Computed values

cadmium copper zinc oxide Cd₂CuZnO₄ [P4̄2m, #111] by HSEsol => volume 12.8 Å³/atom
zirconium tin titanium telluride ZrSnTi₂Te₈ [C2/m, #12] by DFT (LDA) => volume 28.1 Å³/atom
Ba-Mg-Ag-In compound BaMg₂AgIn [I4mm, #107] by HISS+SOC => volume 28.9 Å³/atom
rock-salt CaO [Fm-3m] by AM05 => volume 13.7 Å³/atom [measured: volume = 13.95 Å³/atom (298 K, diffraction)]
CsBeAs [C2/m] by DFT-PBEsol => formation energy -0.43 eV/atom
Mg6S5 [C2/m] by DFT-r2SCAN => density 2.494 g/cm³, mean distance to the nearest neighbour 2.562 Å, lattice constant a 6.301 Å, lattice constant b 10.91 Å, lattice constant c 6.292 Å, β of the conventional cell 109.5 °
magnesium beryllium selenide Mg₃BeSe₄ [P4̄3m, #215] by DFT-r2SCAN => mean lattice thermal conductivity at 300 K 20.95 W/(m K), mean lattice thermal conductivity at 300 K with a single isotope of each element 23.07 W/(m K)
Sc-Ru-Cu compound Sc₃RuCu₂ [P4/mmm, #123] by DFT-PBEsol => density of states within about 0.2 eV of the Fermi level 0.643 states/eV per atom, shear modulus (Hill average) 51.89 GPa, Young's modulus (Hill average) 134.9 GPa, elastic constant C11 193.2 GPa, elastic constant C12 74.37 GPa, elastic constant C13 80.37 GPa
CaSnAs2O8 [C2/m] by DFT-PBEsol => shear modulus (Hill average) 39.05 GPa, Young's modulus (Hill average) 96.09 GPa, Poisson's ratio (Hill average) 0.231, longitudinal speed of sound in a polycrystal 5.008 km/s, transverse speed of sound in a polycrystal 2.964 km/s
Pb4SSe2Te [R3m] by MS1 (remark: doubtful: it includes the strain energy of another functional's geometry) => formation energy -0.46 eV/atom
CrB₄ (chromium tetraboride) [Immm, #71], under biaxial strain of +0.8% in the (001) plane by DFT-PBEsol => volume 7.4 Å³/atom [measured: unstrained CrB4 (Immm): volume = 7.48 Å³/atom (293 K, diffraction)]
Ba₂La₄SO₇ [R3m, #160], under biaxial strain of +1.5% in the (0001) plane by PET-OMAD-S+D3(BJ) (machine-learned potential) => energy relative to the unstrained cell 2.238 meV/atom, mean in-plane stress, positive in tension 1.135 GPa
V-Fe-W compound V₄FeW₃ [Im3̄m, #229] by DFT-PBEsol => volume 13.5 Å³/atom
nickel indium germanide Ni₂In₂Ge [P3̄m1, #164] by DFT-r2SCAN => volume 16.3 Å³/atom
HgCd5Se2Te4 [P3m1] by DFT-PBEsol (remark: without LO-TO splitting) => highest zone-center phonon 184 cm-1
Ba-Pt-Zn compound BaPt₂Zn₂ [I4/mmm, #139] by PET-OMAD-S (machine-learned potential) => elastic constant C44 37.16 GPa, Poisson's ratio (Hill average) 0.363, longitudinal speed of sound in a polycrystal 3.506 km/s, transverse speed of sound in a polycrystal 1.626 km/s, elastic Debye temperature 199.9 K
Ta-Nb-Ru-Co compound TaNbRu₃Co₃ [P4mm, #99] by DFT-r2SCAN => lattice constant a 3.752 Å, lattice constant c 7.475 Å, density 11.90 g/cm³, mean distance to the nearest neighbour 2.593 Å
lanthanum yttrium oxide LaY₃O₆ [Cm, #8] by DFT-r2SCAN => mean distance from La to its 7 nearest neighbours 2.491 Å, mean distance from Y to its 7 nearest neighbours 2.400 Å
BaCaH2O2At2 [Cm] by DFT-HSE06 => computed smallest direct gap 3.705 eV
FrRb₂I₂Br [Cm, #8] by DFT-PBEsol => computed band gap 3.64 eV
Ca₂SnGeAs₄ [I4̄, #82] by DFT-PBEsol (remark: without LO-TO splitting) => highest zone-center phonon 273 cm-1
MnO (manganese monoxide) [Cmc2₁, #36] by PBEsol+U (remark: doubtful: it relaxed to a cell whose proportions differ from the given one's by over 8%) => largest spin moment on one atom 4.532 μB [measured: MnO (Fm-3m): ordered moment = 4.79 μB (for Mn)]
HgCd₄Se₂Te₃ [R3m, #160] by mBEEF => electron effective mass 0.05 m_e
Ta₃NbAsN₃ [Cm, #8] by PET-OMAD-S (machine-learned potential) => bulk modulus 267 GPa
Au-Sn-Bi compound Au₃SnBi₂ [Fmmm, #69] by DFT-r2SCAN => volume 24.8 Å³/atom
Mg3Cd3Se5Te [P3m1], -2.4% uniaxial strain along [0001] by DD-RSH-CAM => computed band gap 2.00 eV
yttrium indium gallium nitride Y₂In₂GaN₅ [R3̄m, #166], in the unit cell of Sc₂In₂GaN₅ by DFT-r2SCAN => mean distance to the nearest neighbour 2.238 Å, mean distance from the Y site to its 6 nearest neighbours 2.299 Å
YGaN2 [P3m1] by DFT-PBEsol (remark: doubtful) => mean electronic relative permittivity 7.386, long-wavelength refractive index (mean over directions) 2.718
Ruddlesden-Popper barium orthostannate [I4/mmm, #139], +1.5% uniaxial strain parallel to [100] by GW (G0W0@HSE06) => computed smallest direct gap 5.288 eV
lithium magnesium mercury fluoride Li₂MgHgF₆ [R3, #146], +1% uniaxial strain parallel to [0001] by DFT-HSE06 => computed band gap 5.00 eV
V-Al compound V₅Al [Cmmm, #65] by DFT-r2SCAN => resistivity at 300 K 57.6 μΩ cm
Zr₃S₃SeTe₂ [P31m, #157] by rVV10 => bulk modulus 33 GPa